Formula  Space group  System  Functional  Result  expt.
tungsten molybdenum selenide WMoSe4  -  atomically thin sheet  PBE+SOC  E_vac − E_CBM 3.82 eV  -
Ru2CoNi2Si10  R3m  -  vdW-DF-C09  V/N 13.9 Å3/atom  -
strontium zirconate (SrZrO3)  No. 160  -  GGA-PBEsol  formation energy -3.34 eV/atom  SrZrO3 (Pnma): formation enthalpy -1767.3 kJ/mol (298 K)
kesterite-type CZTS  -  -  LDA  V/N 18.9 Å3/atom  volume 20.02 Å³/atom (293 K, diffraction)